TiTa2O6 [P-1] / r²SCAN / volume: 11.4 Å³ per atom
B1 yttrium monobismuthide / r2SCAN+rVV10 / volume: 31.1 Å³ per atom
Ca5Bi2Sb2 (calcium bismuth antimonide) [Cmce, orthorhombic] / r2SCAN+rVV10 / volume: 31.0 Å³ per atom
Freon 31 [P21, monoclinic] / rev-vdW-DF2 / volume: 13.4 Å³ per atom [experiment: volume = 13.39 Å³/atom (30 K, diffraction)]